According to r2SCAN meta-GGA, V3BO (Cmcm, no. 63) (remark: the magnetic order is undecided) has a largest atomic moment of 1.26 μB, a magnetisation of 0.00 T and a size of the spin polarisation at Fermi level of 0.00 %.
According to r2SCAN+rVV10, VWN3 (Pca2_1, no. 29) has a theoretical band gap of 0.22 eV.
At the r2SCAN+rVV10 level, ZrCoNi2P (Pmma, no. 51) shows a formation energy of -0.70 eV/atom.
According to HSE06+D3, Sb2S3 (Pnma) has a theoretical least direct gap of 1.69 eV, a density of 4.91 g/cm³ and an energy above competing phases of -82 meV/atom. In experiments on it, the smallest direct gap is 1.72 eV (single crystal, optical absorption) and the density is 4.6 g/cm³ (293 K).
According to HSE06 hybrid DFT, Rb2LiNbO4 (Cmc2_1, no. 36) has a theoretical least direct gap of 5.54 eV.
At the r2SCAN with spin-orbit coupling level, CaPbMgSnTe4 (Pmmm, no. 47) shows an inversion energy by r2SCAN (negative if inverted) of -0.59 eV.
According to r2SCAN+U+rVV10, Ni3SnO5 (P2_1/m, no. 11) has a density of 6.77 g/cm³ and an energy above competing phases of 43 meV/atom.
According to r2SCAN+U, MnSiO3 (R-3, no. 148) has a volume of 9.5 Å³/atom. Experimentally, MnSiO3 (P-1) has a volume of 11.60 Å³/atom (diffraction).
At the r2SCAN meta-GGA level, LiNb2O4 (Pnnm) shows a formation energy of -2.58 eV/atom.
According to r2SCAN meta-GGA, BaSrY2S5 (Pbam, no. 55) has a density of 3.88 g/cm³, an energy above competing phases of 50 meV/atom and a cohesive energy of 5.42 eV/atom.
According to r2SCAN meta-GGA, YRu3Te3O18 (R32) (remark: the magnetic order is undecided) has a largest atomic moment of 1.45 μB, a magnetisation of 0.10 T and a lead of parallel spins over the best other order of -32 meV per magnetic atom.
At the diffusion Monte Carlo on cohesion (with LDA's fixed nodes) level, B24C3O2 (Cm, no. 8) shows a cohesive energy by diffusion Monte Carlo of 6.40 eV per atom.
According to r2SCAN meta-GGA, TiMn2GeC (Cmcm, no. 63) has a shear modulus of 74 GPa and a Young's modulus of 187 GPa.
According to r2SCAN meta-GGA, Zr3TiN5 (Cmc21) has a magnetic moment of 0.00 μB/atom.
At the r2SCAN+rVV10 level, Na2Sn3S4(11-20) surface (R-3m, no. 166) (remark: perhaps lowered by a distortion) shows a surface energy of 0.20 J/m2.
At the r2SCAN meta-GGA level, Ba3Ta4TcO15 (P4/mbm, no. 127) shows a density of 7.76 g/cm³, an energy above competing phases of 8 meV/atom and a cohesive energy of 6.86 eV/atom.